DFT results

hexagonal KCdP (space group P-6m2) / HSE06 / calculated direct band gap: 0.959 eV
Te4As3PI4 (space group P3m1), +2.4% uniaxial strain along [1-100] / HSE06+D3(BJ) / calculated direct band gap: 1.406 eV
rhombohedral BeHgZn2S4 (space group R3m) / DD-RSH-CAM / calculated direct band gap: 2.470 eV
Au3VS2Te2 (space group Cmm2) / M06 / calculated direct band gap: 1.930 eV
cubic perovskite MgTlF3, P = 2 GPa / HSE06 / calculated direct band gap: 5.356 eV
tetragonal CaSnTe2 (space group P4/mmm) / HSE06 / calculated direct band gap: 0.520 eV
LiNbIrTl (space group F-43m) / PBEsol / calculated direct band gap: 1.095 eV
KBaSeI (space group P4/mmm) / M06-2X / calculated direct band gap: 5.220 eV
Na2GaF5 (space group P4/mmm) / HSE06 / calculated direct band gap: 7.387 eV
orthorhombic BZO (space group Imma), with the lattice vectors of SrZrO3 / HSE06 / calculated direct band gap: 4.983 eV [expt.: unstrained BaZrO3 (cubic perovskite, Pm-3m): smallest direct gap = 4.89 eV (UV-visible transmittance)]
hexagonal Rb2Ag2SeTe (space group P-6m2), ε_biax = -1% in the (10-10) plane / ωB97X / calculated direct band gap: 4.747 eV
monoclinic Pb3ZnSTe2Se (space group Pm), ε_[001] = -1.2%, uniaxial / HSE06 / calculated direct band gap: 1.238 eV / strain energy: 0.375 meV per atom / σ (uniaxial, tension positive): -0.326 GPa
trigonal HfTi4S3Se7 (space group P3m1), with the lattice vectors of HfSn4S3Se7 / TASK / calculated direct band gap: 0.413 eV
hexagonal TlGaSSe (space group P6_3mc) / r²SCAN+D3(BJ)-ATM / calculated direct band gap: 0.458 eV
Li2MgCdBiSb (space group Pmm2), +3.6% shear strain between [001] and [100] / HSE06 / calculated direct band gap: 0.869 eV / strain energy: 2.903 meV per atom / shearing stress (τ): 1.017 GPa
tetragonal Sr2In2O5 (space group P4/mmm) / DD-PBE0+SOC / calculated direct band gap: 3.281 eV
B2NP (space group P3m1), -1.5% biaxial strain in the (11-20) plane / LC-ωPBE / calculated direct band gap: 6.994 eV
rhombohedral Sr3CaN2F2 (space group R-3m) / DSH / calculated direct band gap: 3.356 eV
orthorhombic copper germanium sulfide (space group Imm2), ε_[001] = +2.4%, uniaxial / HSE06 / calculated direct band gap: 0.792 eV / strain energy: 1.953 meV per atom / σ (uniaxial, tension positive): 1.420 GPa [expt.: unstrained Cu2GeS3 (Cc): band gap = 1.59 eV (exciton photoluminescence)]
tetragonal Mg2SnSiN4 (space group I-42m), ε_[100] = -4.5%, uniaxial / r²SCAN+D3(BJ) / calculated direct band gap: 2.443 eV
tetragonal bismuth tantalate (space group I4_1/a) / DD-r²SCANH / calculated direct band gap: 5.372 eV [expt.: BiTaO4 (P-1): band gap = 3.06 eV (powder, UV-vis diffuse reflectance)]
triclinic MgHgGe2As3P (space group P1) / HISS / calculated direct band gap: 1.377 eV / harmonic mean of the directional hole effective masses: 0.200 m_0
cubic Cs2NaAlF6 (space group Fm-3m), -1% biaxial strain in the (001) plane / DD-r²SCANH / calculated direct band gap: 12.59 eV
hexagonal lanthanum aluminum oxide (space group P6_3/mmc) / r²SCANh / calculated direct band gap: 4.870 eV [expt.: LaAlO3 (perovskite, R-3c): band gap = 5.6 eV]